LDA predicts that Sc3Bi2Se [Immm] has a formation enthalpy of -1.08 eV atom⁻¹. vdW-DF-cx predicts that hexagonal AlCuTa [P-62m] (remark: doubtful: it includes the strain energy of another functional's geometry) has a formation enthalpy of -0.09 eV atom⁻¹. PBEsol predicts that tetragonal Cu2LuLaO2Se2 [P4mm] (ε_[100] = -0.8%, uniaxial) (remark: doubtful) has a mean electronic dielectric constant ε∞ of 8.590 and an orientationally averaged refractive index in the long-wavelength limit of 2.931. MACE-MPA-0 (machine-learned potential) predicts that EuMg2Au [Cmcm] has a min. optical phonon freq. at Γ (imag. as negative) of 46.12 cm⁻¹. MS0 predicts that tetragonal Ag2MgSr3 [P4/mmm] has an atomic volume of 32.4 Å3/atom. revTPSS gives cubic NiCo3 [Pm-3m] (under 4.5 GPa) an average DOS within approximately ±0.2 eV of the Fermi level of 0.995 states/eV per atom, a mean Fermi velocity ⟨vF⟩ of 3.132 10⁵ m/s, a spin polarisation of the electronic states near the Fermi level of -70.77 % and a largest local spin magnetic moment μ_spin of 1.673 μB. HSE06 gives tetragonal Zn2SnCdTe4 [I-4] (+1.5% [001] uniaxial strain, lateral dimensions fixed) a calculated VBM–CBM gap of 0.94 eV. r2SCAN predicts that monoclinic V2Nb2Ta [Cm] has a mass density of 9.597 g cm⁻³, a mean nearest-neighbor separation of 2.686 Å, a lattice constant a of 10.08 Å, a b lattice parameter of 3.187 Å, a length of lattice vector c of 7.084 Å and an angle between the a and c axes of the conventional cell of 134.6 deg. HSE06 predicts that cubic InPd2 [Fd-3m] (remark: doubtful: it includes the strain energy of another functional's geometry) has a formation enthalpy of -0.34 eV atom⁻¹. As measured, InPd2 (Pnma) has a formation enthalpy of -181.2 kJ/mol (powder, 320 K, liquid-tin solution calorimetry). optPBE-vdW predicts that trigonal HgB2C8N8 [P-3m1] has a CBM effective mass of 1.50 m0. HSE06+D3(BJ) predicts that monoclinic PtSnS2Se2 [C2/m] (ε_[001] = -0.8%, uniaxial) has an atomic volume of 21.6 Å3/atom. r2SCAN predicts that monoclinic silver tantalate (AgTaO3) [C2/m] (-0.8% (010) biaxial strain) has a min. optical phonon freq. at Γ (imag. as negative) of 33.42 cm⁻¹, a mean electronic dielectric constant ε∞ of 4.714 and an orientationally averaged refractive index in the long-wavelength limit of 2.171. r2SCAN gives Cu4Cd2SiGeS8 [Pm] (remark: without LO-TO splitting) a highest-frequency Γ mode without LO–TO splitting of 503 cm⁻¹. PET-MAD-S 1.6 (machine-learned potential) gives tetragonal Zn2Pd2La4BC [I4/mmm] (ε_[100] = +2.4%, uniaxial) an atomic volume of 23.3 Å3/atom. PBEsol+DMFT predicts that monoclinic PdKCsO2 [C2/m] has a largest screened d-shell local moment in the paramagnetic phase of 0.029 μB and an instantaneous d-shell moment (maximum over sites) of 0.834 μB. r2SCAN gives Ti2Pt2Ni2InAl [P-4m2] a min. optical phonon freq. at Γ (imag. as negative) of 62.53 cm⁻¹. HSE06+D3 gives ZrSe2Br2 [C2/m] (-2.4% biaxial strain in the (001) plane) a largest Zr–ligand distance in the first coordination shell of 2.790 Å. PET-OMAD-S (machine-learned potential) gives Cs2Sr2PAs [P4mm] (remark: without LO-TO splitting) a highest-frequency Γ mode without LO–TO splitting of 189 cm⁻¹. PBE0 gives monoclinic Pd2Cl5F3 [Cm] a calculated smallest direct gap of 2.065 eV. r2SCAN gives trigonal CoCs2S2F [P-3m1] (ε_[0001] = +1.5%, uniaxial) a min. optical phonon freq. at Γ (imag. as negative) of 47.42 cm⁻¹, a mean electronic dielectric constant ε∞ of 6.785 and an orientationally averaged refractive index in the long-wavelength limit of 2.605. r2SCAN+rVV10 predicts that tetragonal InCuCo2 [P4/mmm] has a net spin moment of 0.85 μB per atom. EV93 predicts that trigonal AlYPAs [P3m1] has a calculated VBM–CBM gap of 1.49 eV. r2SCAN predicts that TaNbPt [Fmmm] has an atomic volume of 17.6 Å3/atom. HSE06 predicts that rhombohedral AlLaPAs [R3m] has a calculated VBM–CBM gap of 1.90 eV. SevenNet-0 (machine-learned potential) gives monoclinic ordered HgS0.8Se0.2 [Cm] an atomic volume of 27.8 Å3/atom. PBEsol predicts that cubic RuBa2BO6 [Fm-3m] (remark: not the ground state; doubtful) has a formation enthalpy of -1.71 eV atom⁻¹. PBEsol gives hexagonal VYB4 [P6/mmm] (remark: without LO-TO splitting) a highest-frequency Γ mode without LO–TO splitting of 798 cm⁻¹. r2SCAN predicts that orthorhombic Hf2PbSrS6 [Imm2] has an atomic volume of 23.6 Å3/atom. AM05 gives Rb2CdF6 [Fm-3m] an atomic volume of 18.9 Å3/atom. PBEsol predicts that tetragonal InZnZrHf [P4mm] has a min. optical phonon freq. at Γ (imag. as negative) of 88.83 cm⁻¹. LDA gives NbMoAl [Imma] an average DOS within approximately ±0.2 eV of the Fermi level of 0.727 states/eV per atom. TPSS gives hexagonal Al3ZnTi3Si2 [P-62m] (remark: doubtful: it includes the strain energy of another functional's geometry) a formation enthalpy of -0.43 eV atom⁻¹.